{"formula": "monoclinic Y2Sc3N5", "sg": "C2/m, no. 12", "case": "+2% biaxial strain in the (100) plane", "xc": "r²SCAN", "unit-cell parameter a [Å]": 10.95, "b-axis length [Å]": 3.375, "c-axis length [Å]": 8.280, "ρ [g/cm3]": 4.819, "mean nearest-neighbour distance [Å]": 2.260, "shortest N nearest-neighbour distance [Å]": 2.186}
{"formula": "orthorhombic Ta3Mo5", "sg": "Pmmm, no. 47", "case": "-1.5% biaxial strain in the (010) plane", "xc": "EAM (force field)", "E_strained − E_unstrained [meV atom⁻¹]": 9.404, "average in-plane stress (σxx + σyy)/2 (tensile > 0) [GPa]": -6.314}
{"formula": "2H-SiGe", "case": "-3.6% uniaxial strain along [0001]", "xc": "Tersoff (force field)", "remark": "without LO-TO splitting", "highest optical phonon frequency at Γ [1/cm]": 470, "experiment": "Si0.5Ge0.5 (diamond-type random alloy, Fd-3m): highest zone-centre phonon = 490 cm⁻¹ (film, 300 K, Raman scattering)"}
{"formula": "HfTiS2Se2", "case": "free-standing 2D crystal, +0.5% biaxial strain in its plane", "xc": "GGA-PBE", "remark": "doubtful", "electronic density of states near the Fermi level (within about 0.2 eV) [states/eV per atom]": 0.108}
{"formula": "tetragonal Tb2BiO2", "sg": "I4/mmm, no. 139", "xc": "GGA-PBE", "unit-cell parameter a [Å]": 3.924, "c-axis length [Å]": 13.65, "ρ [g/cm3]": 8.831, "mean nearest-neighbour distance [Å]": 2.526, "shortest O nearest-neighbour distance [Å]": 2.257, "longest O–neighbour distance in the first coordination sphere [Å]": 2.257, "experiment": "a = 3.896 Å (powder)"}
{"formula": "corundum-type In2O3", "sg": "R-3c", "case": "-1% biaxial strain in the (10-10) plane", "xc": "GGA-PBE", "remark": "doubtful", "mh* (harmonic average over directions) [mₑ]": 1.732}
{"formula": "ZrPtSi", "sg": "Pnma", "xc": "PBE0+D3(BJ)-ATM", "computed bandgap [eV]": 0.00}
{"formula": "trigonal TaReS2Se2", "sg": "P3m1, no. 156", "xc": "revPBE", "electronic density of states near the Fermi level (within about 0.2 eV) [states/eV per atom]": 0.761}
{"formula": "trigonal Mo3CrN4", "sg": "P-3m1, no. 164", "xc": "GGA-PBEsol", "volume [Å^3/atom]": 9.3}
{"formula": "trigonal HfNb2CN2", "sg": "P-3m1, no. 164", "xc": "MACE-MPA-0 (machine-learned potential)", "volume [Å^3/atom]": 11.4}
{"formula": "MnP-type CrP", "case": "-0.75% biaxial strain in the (001) plane", "xc": "PET-OMat-S (machine-learned potential)", "E_strained − E_unstrained [meV atom⁻¹]": 1.410, "average in-plane stress (σxx + σyy)/2 (tensile > 0) [GPa]": -2.556}
{"formula": "BiSb3Te6", "case": "free-standing 2D crystal", "xc": "PBE+D3", "IP [eV]": 4.52}
{"formula": "IrCu2Al3", "sg": "P4/mmm", "xc": "PET-OMat-S (machine-learned potential)", "remark": "without LO-TO splitting", "highest optical phonon frequency at Γ [1/cm]": 361}
{"formula": "rhombohedral Ga3Al2Sb5", "sg": "R3m, no. 160", "xc": "GGA-PBEsol", "mh* (harmonic average over directions) [mₑ]": 0.073}
{"formula": "orthorhombic KGe3P3", "sg": "Pmc21, no. 26", "case": "+1.2% biaxial strain in the (001) plane", "xc": "PET-MAD-S 1.6+D3(BJ) (machine-learned potential)", "E_strained − E_unstrained [meV atom⁻¹]": 1.676, "average in-plane stress (σxx + σyy)/2 (tensile > 0) [GPa]": 0.864}
{"formula": "rhombohedral BaSnO3", "sg": "R-3, no. 148", "xc": "HSE06@PBE", "computed bandgap [eV]": 4.34, "experiment": "BaSnO3 (perovskite, Pm-3m): band gap = 3.1 eV"}
{"formula": "Cu4In3GaO8", "sg": "P2/m", "xc": "MACE-MPA-0 (machine-learned potential)", "lowest ω_opt(Γ) (< 0 if imaginary) [1/cm]": 35.18}
{"formula": "monoclinic Pt2Pd2GeSi3", "sg": "Pm, no. 6", "case": "-2.4% biaxial strain in the (001) plane", "xc": "GGA-PBEsol", "unit-cell parameter a [Å]": 5.466, "b-axis length [Å]": 3.492, "c-axis length [Å]": 6.182, "ρ [g/cm3]": 10.70, "mean nearest-neighbour distance [Å]": 2.420, "shortest Ge nearest-neighbour distance [Å]": 2.465}
{"formula": "trigonal Mg4GeSiO8", "sg": "P3m1, no. 156", "case": "+0.75% biaxial strain in the (10-10) plane", "xc": "GGA-PBEsol", "c-axis length [Å]": 4.907, "ρ [g/cm3]": 3.569, "mean nearest-neighbour distance [Å]": 1.812, "shortest Mg nearest-neighbour distance [Å]": 2.026, "longest Mg–neighbour distance in the first coordination sphere [Å]": 2.268, "strain along the (10-10) plane normal [%]": -0.582}
{"formula": "monoclinic Ga3AlN4", "sg": "Pm, no. 6", "case": "+2.4% uniaxial strain along [010], other dimensions held", "xc": "GGA-PBEsol", "electron band mass [mₑ]": 0.20}
{"formula": "Ni", "sg": "Fm-3m", "case": "-2.25% uniaxial strain along [110]", "xc": "GGA-PBE", "magnetic moment [μ_B/atom]": 0.67, "experiment": "unstrained Ni (Fm-3m): saturation moment per atom = 0.604 μB (extrapolated to 0 K)"}
{"formula": "hexagonal WMoN2", "sg": "P63/mmc, no. 194", "case": "+0.75% biaxial strain in the (0001) plane", "xc": "GGA-PBE", "unit-cell parameter a [Å]": 2.876, "c-axis length [Å]": 11.47, "ρ [g/cm3]": 12.44, "mean nearest-neighbour distance [Å]": 2.183, "shortest N nearest-neighbour distance [Å]": 2.172, "longest N–neighbour distance in the first coordination sphere [Å]": 2.217}
{"formula": "orthorhombic Sr2BiTaO6", "sg": "Pmm2, no. 25", "xc": "rev-vdW-DF2", "volume [Å^3/atom]": 16.8}
{"formula": "hexagonal SnSSe", "sg": "P-6m2, no. 187", "xc": "PBE+D3(BJ)", "volume [Å^3/atom]": 22.9}